Simulation summary

According to PBEsol, Cd2GeSiP4 (I-4) has an E_f of -0.16 eV atom⁻¹.
At the HSE06 level, Hf3TaPd2Si4 (Cm) shows an E_f of -0.89 eV atom⁻¹.
According to PBEsol, Ba6Se3Te2S (C2/m) has an E_f of -1.97 eV atom⁻¹.
At the LDA level, BaIr2Ni (R-3m) shows an E_f of -0.08 eV atom⁻¹.
At the SevenNet-l3i5 (machine-learned potential) level, HgSnSTe (C2/m) shows an E_f of -0.17 eV atom⁻¹.
At the HSE06 level, ZnHf4InC2 (P-6m2) (remark: doubtful: it includes the strain energy of another functional's geometry) shows an E_f of -0.71 eV atom⁻¹.
At the PET-MAD-S 1.6 (machine-learned potential) level, CsClF (I4/mmm) shows an E_f of -2.02 eV atom⁻¹.
According to PBEsol, ZrIrCuZn (I-4m2) has an E_f of -0.39 eV atom⁻¹.
According to rVV10, HfZrTiSe5S (Cm) has an E_f of -1.27 eV atom⁻¹.
According to PBEsol, K3Ag3Sb2 (R-3m) has an E_f of -0.31 eV atom⁻¹.
At the r2SCAN-L level, Ca2HgSi (Fm-3m) shows an E_f of -0.47 eV atom⁻¹.
According to HSE06, TiNbAlC (P63mc) (remark: doubtful: it includes the strain energy of another functional's geometry) has an E_f of -0.79 eV atom⁻¹.
At the SevenNet-0 (machine-learned potential) level, TiCrSi3C5 (P3m1) shows an E_f of -0.13 eV atom⁻¹.
According to PBEsol, Ga3Al2N4Sb (R3m) has an E_f of -0.71 eV atom⁻¹.
At the PBEsol level, Zr2Au3Ag (P4mm) shows an E_f of -0.52 eV atom⁻¹.
According to LDA, Hf2TiS3Se3 (P3m1) (remark: doubtful: it includes the strain energy of another functional's geometry) has an E_f of -1.39 eV atom⁻¹.
When CoZr (Pm-3m) is measured, the formation enthalpy is -71.6 kJ/mol (298 K, direct synthesis calorimetry). At the AM05 level, B2 CoZr (remark: not the ground state) shows an E_f of -0.29 eV atom⁻¹.
At the PET-OMAD-S (machine-learned potential) level, SrSn2SbAs (C2/m) shows an E_f of -0.50 eV atom⁻¹.
At the LDA level, CdPb2I6 (C2/m) shows an E_f of -0.91 eV atom⁻¹.
At the PBEsol level, SnZn4Te2Se3 (Cm) shows an E_f of -0.44 eV atom⁻¹.
At the SCAN+rVV10 level, ZrSi4C5 (P3m1) shows an E_f of -0.18 eV atom⁻¹.
According to SG4, K3F2Br (Immm) has an E_f of -2.32 eV atom⁻¹.
At the optPBE-vdW level, ordered Ge0.75Sn0.25 (P-4m2) shows an E_f of 0.04 eV atom⁻¹.
According to r2SCAN, CaAu5 (F-43m) has an E_f of -0.44 eV atom⁻¹.
According to HSE06, In2Ga3AlP6 (P-4m2) (remark: doubtful: it includes the strain energy of another functional's geometry) has an E_f of -0.47 eV atom⁻¹.
According to PET-OMat-S (machine-learned potential), TaRuIrCo (Pmmm) has an E_f of -0.38 eV atom⁻¹.
At the PET-OMat-S (machine-learned potential) level, Zr2TiPt3GeSi2 (Imm2) shows an E_f of -0.99 eV atom⁻¹.
According to HSE06, Cu2MnSiS3Te (Cm) (remark: not the ground state) has an E_f of -0.63 eV atom⁻¹.
According to LAK, SnGeHfO6 (P312) has an E_f of -2.47 eV atom⁻¹.
At the PBEsol level, HfCu (Pmma) shows an E_f of -0.10 eV atom⁻¹.
According to r2SCAN+SOC, Pb3Sn3Se2Te4 (C2/m) has an E_f of -0.37 eV atom⁻¹.
At the r2SCAN level, ordered Mg0.5Cd0.5Te (Pmn21) shows an E_f of -0.81 eV atom⁻¹.